DFT (LDA) run on CuGaSnTe4 (I-4) finished: volume = 29.7 Å³/atom
DFT-r2SCAN run on Ba2CdTeO6 (R-3) finished: lowest optical phonon at the zone centre (negative if imaginary) = 22.09 cm⁻¹, mean electronic relative permittivity = 4.116, long-wavelength refractive index (mean over directions) = 2.029
DFT-PBEsol run on Pb4CdTe5 (I4/m) (remark: without LO-TO splitting) finished: highest zone-center phonon frequency = 108 cm-1
MACE-MPA-0 (machine-learned potential) run on Ta₂Nb₂AsN₃ (Pmm2, no. 25), +1.6% biaxial (001) strain at constant perpendicular cell length (remark: doubtful: it relaxed to a cell whose proportions differ from the given one's by over 8%; without LO-TO splitting) finished: highest zone-center phonon frequency = 431 cm-1
DFT-PBEsol run on Hf₂TiZrN₄ (P2/m, no. 10), using the Hf₂TiNbN₄ cell parameters finished: phonon-limited resistivity at 300 K = 13.9 μΩ cm
GW (G0W0@r²SCAN) run on MgZn4S3Se2 (R3m), +2.4% uniaxial strain along [1-100] finished: theoretical band gap = 2.90 eV
BEEF-vdW run on Ru2AgGa4 (I4/mmm) finished: volume = 16.4 Å³/atom
RS-DDH run on ScAlCO (R-3m, no. 166) finished: theoretical smallest direct gap = 2.349 eV
SevenNet-l3i5 (machine-learned potential) run on NaAlSnS₄ (I-4, no. 82) finished: lowest optical phonon at the zone centre (negative if imaginary) = 83.68 cm⁻¹
DFT-r2SCAN run on KCuCl₂ (R-3m, no. 166) finished: mean electronic relative permittivity = 2.246, long-wavelength refractive index (mean over directions) = 1.499, birefringence (extraordinary less ordinary index) = 0.125
optB86b-vdW run on W₂Ni (I4/mcm, no. 140) finished: formation energy = 0.09 eV/atom
DFT-r2SCAN run on AgInTe₂ (P-4m2, no. 115) finished: theoretical band gap = 0.25 eV; vs measured: AgInTe2 (I-42d): band gap = 1.03 eV